At the r²SCAN+D4 level, an arsenic atom occupying a selenium lattice site (As_Se) in orthorhombic CsHg₂InSe₄ (I222) (sublattice concentration 1/16) (remark: doubtful: it includes the strain energy of another functional's geometry) shows an energy of substitution of 1.74 eV. At the r²SCAN level, an arsenic atom occupying a nitrogen lattice site (As_N) in tetragonal NPtRhSr₂ (P4/mmm) (sublattice concentration 1/6) shows an average DOS within approximately ±0.4 eV of the Fermi level of 0.375 states/eV per atom. At the DFT-LDA level, a silicon atom occupying a phosphorus lattice site (Si_P) (next to 4 Al) in trigonal Al₃As₄In₃P₂ (P3m1) (sublattice concentration 1/6) (remark: doubtful) shows a total magnetization of the cell of 0.113 μ_B and a highest spin moment of any atom of 0.026 μ_B. At the HSE level, cubic As₄Ba₈SSe (F4̄3m) shows a calculated E_gap of 1.61 eV. At the HSE level, the (010) surface of Ca2CrSbO6 (P21/c) (11.0 Å film) shows an electron affinity (EA) of 4.25 eV. At the HSE06+D3(BJ) level, a sheet of orthorhombic PdTaTe₅ (Cmcm) (2-layer-thick film) shows an average DOS within approximately ±0.2 eV of the Fermi level of 0.239 states/eV per atom. At the GGA-PBEsol level, neutral silicon on the germanium site (Si_Ge) (site 1 of 3) in monoclinic Ge₃Si (P2₁/m) (32-atom supercell, +2% in-plane biaxial strain, (001)-oriented (hexagonal parent {10-10})) shows a mean outward displacement of first-shell atoms from the defect site of -0.041 angstrom and a largest displacement of a host atom of 0.045 angstrom. At the HSE level, a cadmium atom occupying a bismuth lattice site (Cd_Bi) in triclinic Bi₂MnO₈Pd₃ (P1̄) (sublattice concentration 1/4) shows an average DOS within approximately ±0.4 eV of the Fermi level of 0.032 states/eV per atom, a spin polarisation of the electronic states near the Fermi level of 11.47 %, a total magnetization of the cell of 5 μ_B and a highest spin moment of any atom of 2.810 μ_B. According to rVV10, Hf4S2Se5Te (P3m1) has an average DOS within approximately ±0.4 eV of the Fermi level of 0.173 states/eV per atom. At the r²SCAN level, the (110) face of tetragonal Cu₂STe (I4̄2d) (5.8 Å thin film) shows an average DOS within approximately ±0.2 eV of the Fermi level of 0.663 states/eV per atom. At the r²SCAN level, tetragonal AsCaNi₂Si (I4mm) shows a formation energy of -0.72 eV atom⁻¹. According to TM, Zr2GaN (R3m) has an average DOS within approximately ±0.2 eV of the Fermi level of 0.402 states/eV per atom and an average Fermi velocity of 4.401 10⁵ m/s. According to HSE, a lanthanum atom occupying a strontium lattice site (La_Sr) in orthorhombic H₄MgSr (Cmc2₁) (sublattice concentration 1/8) (remark: doubtful: a missing or small moment may come from starting with too little spin, or none) has a calculated largest Eg near the Fermi energy of 3.181 eV and a calculated HOMO-LUMO gap of 0.000 eV. At the HSE12s level, the (112̄0) face of trigonal Ge₂MgSrZn₂ (P3̄m1) (4.3 Å thin film) (remark: doubtful: it includes the strain energy of another functional's geometry) shows an E_surf of 0.71 J m⁻². At the GGA-PBEsol level, a niobium atom occupying an indium lattice site (Nb_In) in 2H-indium(III) arsenide (sublattice concentration 1/18) (remark: doubtful: the moment doesn't fit the electron count, so bands are partly filled on this k-mesh) shows a total magnetization of the cell of 1.75 μ_B and a highest spin moment of any atom of 0.981 μ_B. At the PET-OMat-S (machine-learned potential) level, a neutral zirconium interstitial (Zrᵢ) in trigonal HfN₂Zr₃ (P3̄m1) (36-atom cell, chemical potentials of the pure elements) shows an energy of formation of 5.62 eV. According to MACE-MPA-0 (machine-learned potential), monoclinic AgCoRu (P2/m) has a cell volume per atom of 14.3 Å³/atom. According to PBEsol+D3, KTlSe3 (Cmc21) (remark: doubtful: it includes the strain energy of another functional's geometry) has a formation energy of -0.52 eV atom⁻¹. At the HSE level, Ge substituting for Cu in CuAlTe2 (I-42d) (1 in 8) shows a calculated largest Eg near the Fermi energy of 1.184 eV and a calculated HOMO-LUMO gap of 0.000 eV. As measured, undoped CuAlTe2 (I-42d) has a band gap of 2.06 eV. At the r²SCAN level, a phosphorus atom occupying a carbon lattice site (P_C) in rhombohedral CMn₂Zn (R3̄m) (sublattice concentration 1/7) shows a lattice parameter a of 2.903 angstrom, a unit-cell parameter c of 19.27 angstrom, a mean dopant–neighbour distance over the 6 closest atoms of 2.188 angstrom and a lattice volume change on a per-atom basis of 3.912 %. At the r²SCAN level, the (110) face of tetragonal MnNbRuTi (P4mm) (15.0 Å thin film) shows a vacuum work function of 4.53 eV. According to DFT-LDA, a sheet of CaPb2O2Cl2 has an electron affinity (EA) of 3.45 eV. At the PET-OMat-S (machine-learned potential) level, the (100) surface of Bi2O2S (Pnnm) (7.6 Å film) shows an E_surf of 0.40 J m⁻². According to r²SCAN+SOC, the (110) face of tetragonal Pt₄Ta₃ (I4/mmm) (7.1 Å thin film) has an average DOS within approximately ±0.2 eV of the Fermi level of 0.591 states/eV per atom. At the r²SCAN+rVV10 level, a cadmium atom occupying a niobium lattice site (Cd_Nb) in orthorhombic NbPt₂ (Immm) (sublattice concentration 1/9) shows an average DOS within approximately ±0.4 eV of the Fermi level of 0.580 states/eV per atom. According to GGA-PBEsol, a neutral boron interstitial defect (Bᵢ) in tetragonal CoGa₅ (I4/mcm) (24-atom supercell) has an average DOS within approximately ±0.4 eV of the Fermi level of 0.277 states/eV per atom. At the r²SCAN level, the (100) face of tetragonal As₂O₂Sr₂Zn₃ (I4/mmm) (8.1 Å thin film) shows a calculated E_gap of 0.83 eV. At the PET-OMAD-S (machine-learned potential) level, PtCuAl3 (P3m1) shows a polycrystalline shear modulus in the Voigt-Reuss-Hill approximation of 61.93 GPa, a Young's modulus (Voigt–Reuss–Hill average) of 158.5 GPa, a c11 of 194.5 GPa, a c12 of 84.85 GPa, a c13 of 63.33 GPa and a c33 of 271.3 GPa. According to HISS+SOC, the (110) face of orthorhombic Bi₂F₂OS (Pmc2₁) (10.3 Å thin film) (remark: doubtful: it includes the strain energy of another functional's geometry) has an E_surf of 0.30 J m⁻². According to r²SCAN, orthorhombic Ni₄Pd₅ (Immm) has a cell volume per atom of 13.3 Å³/atom. At the PET-OMat-S (machine-learned potential) level, orthorhombic Sc₇Sn₂Te₂ (Imm2) shows an incompressibility of 67 GPa. At the GGA-PBEsol level, trigonal AuIn₂Pd (P3̄m1) shows a formation energy of -0.35 eV atom⁻¹.